Task: estimate the PET-MAD-S 1.6 (machine-learned potential) result for KLiTa₂O₆ (Pmm2).
Answer: bulk elastic modulus 156 GPa

Q: What does PET-OMat-S+D3(BJ) (machine-learned potential) give for Ga₂IClBr₄ (P1) (remark: without LO-TO splitting)?
A: The highest phonon wavenumber at q = 0 (without LO–TO splitting) is 252 cm⁻¹.

Q: What does r2SCAN meta-GGA give for Ti₅Au (Cmmm)?
A: The lowest zone-center optical phonon frequency (negative if imaginary) is 96.43 cm⁻¹.

Q: What does DFT (PBEsol) give for InGa₃AlN₅ (R3m) (remark: without LO-TO splitting)?
A: The highest phonon wavenumber at q = 0 (without LO–TO splitting) is 763 cm⁻¹.

Task: estimate the SevenNet-0 (machine-learned potential) result for YHfCu2 (P4/mmm).
Answer: second-order elastic constant C44 33.67 GPa, νH 0.367, longitudinal acoustic velocity (polycrystalline average) 3.858 km s⁻¹, transverse sound velocity vt of the polycrystalline aggregate 1.768 km s⁻¹ and elastic Debye temperature θD 223.1 K

Task: estimate the DFT (PBEsol) result for KO₃Cl phase II.
Answer: lowest zone-center optical phonon frequency (negative if imaginary) 96.60 cm⁻¹

In experiments on Mg2SiO4 (forsterite, Pnma), the band gap is 7.8 eV.
Q: What does GW (G0W0@PBEsol) give for wadsleyite (Mg₂SiO₄) (Imma)?
A: The computed band-gap energy is 7.52 eV.

Task: estimate the DFT (PBEsol) result for NiCu₄Al₅ (P4/mmm).
Answer: cell volume per atom 12.6 Å^3/atom

In experiments on BeTe (F-43m), the highest zone-centre phonon is 461 cm⁻¹ (film, Raman scattering).
Task: estimate the r2SCAN meta-GGA result for zinc-blende BeTe (-1% [001] uniaxial strain) (remark: without LO-TO splitting).
Answer: highest phonon wavenumber at q = 0 (without LO–TO splitting) 459 cm⁻¹

Task: estimate the HSE06 hybrid DFT result for AuMnO₂ (C2/m) (using the AgMnO₂ cell parameters) (remark: without LO-TO splitting).
Answer: highest phonon wavenumber at q = 0 (without LO–TO splitting) 664 cm⁻¹

Q: What does r2SCAN+rVV10 give for In₄SbPBi₂ (I-4) (biaxially strained by +3% in the (001) plane)?
A: The cell volume per atom is 34.3 Å^3/atom.

Q: What does r2SCAN meta-GGA give for HfTiSi2S8 (I-4m2) (-1.5% uniaxial strain along [100])?
A: The elastic strain energy is 1.911 meV/atom and the σ_uniaxial (tensile > 0) is -2.083 GPa.

Experiment gives CuSbSe2 (Pnma) a highest zone-centre phonon of 223.1 cm⁻¹ (film, far-infrared FTIR).
Task: estimate the r2SCAN meta-GGA result for příbramite (CuSbSe₂) (remark: without LO-TO splitting).
Answer: highest phonon wavenumber at q = 0 (without LO–TO splitting) 219 cm⁻¹

Task: estimate the DD-RSH-CAM result for Mg3NiO4 (Pm-3m) (+3% uniaxial strain along [110]).
Answer: largest atomic spin magnetic moment 1.821 μB

Task: estimate the HSE06 hybrid DFT result for InGa3As4 (P-43m).
Answer: ΔHf -0.43 eV per atom

Q: What does r2SCAN meta-GGA give for NbZrCGe (P-6m2)?
A: The cell volume per atom is 15.4 Å^3/atom.

Q: What does PBEsol+DMFT give for Ni3V2O8 (P-1)?
A: The largest local d moment surviving at long times in the paramagnet is 1.851 μB and the largest instantaneous d-shell moment m_inst is 1.898 μB.

Q: What does MACE-MPA-0 (machine-learned potential) give for SrHOI (P6₃mc)?
A: The G_Hill is 10.18 GPa, the E_Hill is 27.74 GPa, the second-order elastic constant C11 is 55.76 GPa, the second-order elastic constant C12 is 26.82 GPa, the second-order elastic constant C13 is 18.89 GPa and the second-order elastic constant C33 is 60.55 GPa.

Task: estimate the r2SCAN+D3(BJ) result for Al₇P₂As₃Sb₂ (R3m) (remark: doubtful: it includes the strain energy of another functional's geometry).
Answer: ΔHf -0.47 eV per atom

Q: What does r2SCAN meta-GGA give for Cu₈Ga (I4/mmm)?
A: The cell volume per atom is 11.8 Å^3/atom.

Task: estimate the r2SCAN meta-GGA result for Ag₂In₂Se₃S (C2).
Answer: conduction-band effective mass 0.08 m_e

Task: estimate the PBEsol+DMFT result for MnHfN₂ (P3m1) (using the ZnHfN₂ cell parameters).
Answer: largest local d moment surviving at long times in the paramagnet 4.593 μB and largest instantaneous d-shell moment m_inst 4.639 μB

Q: What does HSE06 hybrid DFT give for CaMgSe₂ (Cmcm)?
A: The theoretical density is 3.612 g cm⁻³, the mean NN distance is 2.651 Å, the a-axis lattice constant is 4.262 Å, the lattice parameter b is 16.59 Å, the unit-cell parameter c is 5.781 Å and the mean interatomic distance between selenium and its 5 nearest neighbouring atoms is 2.826 Å.

Q: What does r2SCAN meta-GGA give for Pb₂ZnSSe₂ (Imm2)?
A: The conduction-band effective mass is 0.26 m_e.